Computed values

- LaSb2(100) surface (space group P4/nmm, No. 129), thickness t = 9.0 Å: N12 WF 2.70 eV
- Ba2Ag3GaAl4 (space group C222, No. 21), point defect La_Ba, substitution level 1/6: GGA-PBEsol D(E) averaged from about 0.4 eV below to about 0.4 eV above E_F 0.557 states/eV per atom
- Ta2MoCo (space group P4/mmm), (110) surface, 8.9 Å film: vdW-DF-C09 D(E) averaged from about 0.2 eV below to about 0.2 eV above E_F 0.816 states/eV per atom
- Co3Ni8(100) surface (space group C2/m, No. 12), thickness t = 3.8 Å: HSE (remark: doubtful: it includes the strain energy of another functional's geometry) surface energy per unit area 1.78 J/m^2
- PtCu8 (space group I4/mmm, No. 139): BEEF-vdW D(E) averaged from about 0.4 eV below to about 0.4 eV above E_F 0.289 states/eV per atom
- GaSb, (100) film, about 14 Å thick, with As for the outermost Sb: vdW-DF3-opt1 (remark: doubtful) WF 4.48 eV
- Ti5B2Se (space group I4/mcm, No. 140), point defect H_i⁰, cell size N_atoms = 32: TASK D(E) averaged from about 0.4 eV below to about 0.4 eV above E_F 0.877 states/eV per atom
- Ni (space group R-3m): HISS calculated electronic band gap 0.00 eV; vs expt.: Ni (Fm-3m): band gap = 0 eV (a metal, no gap)
- Bi5SbSe2Te7 (space group P1), Br substituting for Se (next to 6 Bi), 1 in 4: HSE06+D3(BJ) (remark: doubtful) substitutional energy 0.09 eV
- Ta2WMo2S10, point defect W_Ta⁰ (site 1 of 2) in a sheet, cell size N_atoms = 30: r²SCAN thickness d from the bottommost to the topmost atom 3.102 angstrom, mean outward displacement of first-shell atoms from the defect site -0.037 angstrom, largest host-atom relaxation distance 0.045 angstrom
- InAuNiSn(010) surface (space group C2/m, No. 12), thickness t = 10.3 Å: GGA-PBEsol D(E) averaged from about 0.2 eV below to about 0.2 eV above E_F 0.526 states/eV per atom
- NaGeP(10-10) surface (space group P6_3mc, No. 186), thickness t = 12.5 Å: BEEF-vdW electron affinity 3.80 eV
- Sr5Pb3O8 (space group Imm2, No. 44): vdW-DF-C09 (remark: doubtful: it includes the strain energy of another functional's geometry) E_f -2.41 eV/atom
- Ti2Co2NiSi4 (space group P-3m1, No. 164), point defect Cu_Co, with 25% copper: r2SCAN+rVV10 (remark: doubtful: the average over energy may be far from the value at the Fermi level itself, and can even change the other way) D(E) averaged from about 0.4 eV below to about 0.4 eV above E_F 0.384 states/eV per atom
- Ca2NbN3(001) surface (space group C2/c, No. 15), thickness t = 7.9 Å: HSE ionization potential (IP) 4.10 eV
- Nb4Mo3Cr (space group P4/mmm, No. 123), vanadium-on-Nb substitution (8-fold site), substitution level 1/16: r²SCAN length of lattice vector a 3.180 angstrom, c-axis length 12.70 angstrom, average distance from the dopant site to its 8 nearest neighbors 2.736 angstrom, relative variation of the volume per atom -0.898 %
- Yb5Sn3 (space group I4/mcm, No. 140): r2SCAN+D3(BJ) D(E) averaged from about 0.4 eV below to about 0.4 eV above E_F 9.168 states/eV per atom
- SiAsS, point defect V_Si⁰ in a sheet, cell size N_atoms = 36: GGA-PBEsol electron affinity 4.78 eV
- Zn2HfO4(010) surface (space group Pbam, No. 55), thickness t = 9.6 Å: r²SCAN ionization potential (IP) 6.13 eV
- Cu3Nb2O8 (space group P-1, No. 2): HISS (remark: not the ground state; doubtful) calculated maximum bandgap in the neighbourhood of the Fermi energy 3.834 eV; vs expt.: Cu3Nb2O8 (P-1): band gap = 2.5 eV (film, 145 nm, 295 K, UV-vis absorption edge)
- RuAsSe(110) surface (space group P2_1/c, No. 14), thickness t = 8.2 Å: DFT-LDA electron affinity 5.07 eV
- MnSb2 (space group Pa-3): r²SCAN E_f -0.09 eV/atom
- Ta2Pd3(110) surface (space group I4/mmm, No. 139), thickness t = 4.0 Å: HSE (remark: doubtful: it includes the strain energy of another functional's geometry) surface energy per unit area 2.18 J/m^2
- Co11PbSi4 (space group Pm-3m, No. 221): GGA-PBEsol bulk elastic modulus 205 GPa
- ordered Mg0.75Zn0.25Ga (space group Immm, No. 71): GGA-PBEsol Debye temperature Θ_D from the average sound velocity 237.4 K
- Sr2CuFeO3S(100) surface (space group P4/nmm, No. 129), thickness t = 5.8 Å: GGA-PBEsol (remark: doubtful: a reported test of magnetic order or of stability may not show what is said of it) net spin moment 0.54 μB/atom
- PdAg2(001) surface (space group Pnma, No. 62), thickness t = 18.1 Å: BEEF-vdW WF 4.79 eV
- Fe5Co3(100) surface (space group I4/mmm, No. 139), thickness t = 4.0 Å: PBEsol+SOC (remark: doubtful: it includes the strain energy of another functional's geometry) surface energy per unit area 2.67 J/m^2
- RuNi3Si8 (space group Fmmm), As substituting for Si, 1 in 16: rMS-RPBEl (remark: doubtful: it includes the strain energy of another functional's geometry) substitutional energy 0.63 eV
- MgScNi (space group P4/mmm): GGA-PBEsol (remark: without LO-TO splitting) ω_max(Γ) 317 cm⁻¹
- In8N3As5 (space group I-4m2, No. 119), point defect V_As⁰ (site 1 of 2), cell size N_atoms = 32: HSEsol D(E) averaged from about 0.4 eV below to about 0.4 eV above E_F 0.103 states/eV per atom
- Y2CuTe (space group P2_1/m, No. 11), point defect Co_Cu, substitution level 1/8: r²SCAN D(E) averaged from about 0.4 eV below to about 0.4 eV above E_F 0.619 states/eV per atom